RbSbS₂ [P1̄] by HSE06 -> calculated maximum gap around the Fermi energy 2.763 eV, calculated ε(lowest unoccupied) − ε(highest occupied) 2.763 eV
CsRbPtC₂ [P3m1] by HSE06 -> calculated maximum gap around the Fermi energy 1.919 eV, calculated ε(lowest unoccupied) − ε(highest occupied) 1.919 eV
wolframite-type ScNbO4 [P2/c] by DD-r2SCANH -> calculated maximum gap around the Fermi energy 5.617 eV, calculated ε(lowest unoccupied) − ε(highest occupied) 5.617 eV [expt.: band gap 4.8 eV (monoclinic wolframite-type, powder, UV-vis diffuse reflectance)]
CuGa₃As₂Te₂ [P4̄m2] by r2SCANh -> calculated maximum gap around the Fermi energy 0.867 eV, calculated ε(lowest unoccupied) − ε(highest occupied) 0.867 eV
Cs₄RhO₄ [I4/m], substitutional N impurity at the O site (NO), 1 in every 16 substituted by optPBE-vdW (remark: not the ground state) -> calculated maximum gap around the Fermi energy 0.275 eV, calculated ε(lowest unoccupied) − ε(highest occupied) 0.275 eV
LaScTl₂Se₄ [P2/m], neutral La-on-Tl antisite defect (LaTl) (site 1 of 2), supercell of 32 atoms by TPSSh (remark: doubtful: the moment doesn't fit the electron count, so bands are partly filled on this k-mesh) -> calculated maximum gap around the Fermi energy 1.099 eV, calculated ε(lowest unoccupied) − ε(highest occupied) 0.000 eV, total magnetization of the cell 1 μB, largest atomic spin magnetic moment 0.244 μB
magnesium indate (MgIn₂O₄) [Imma] by DD-r2SCANH -> calculated maximum gap around the Fermi energy 4.047 eV, calculated ε(lowest unoccupied) − ε(highest occupied) 4.047 eV
Cs₂PdI₂Cl₄ [I4/mmm], substitutional Rb impurity at the Cs site (RbCs), 1 in every 8 substituted by HSE06 -> calculated maximum gap around the Fermi energy 1.695 eV, calculated ε(lowest unoccupied) − ε(highest occupied) 1.695 eV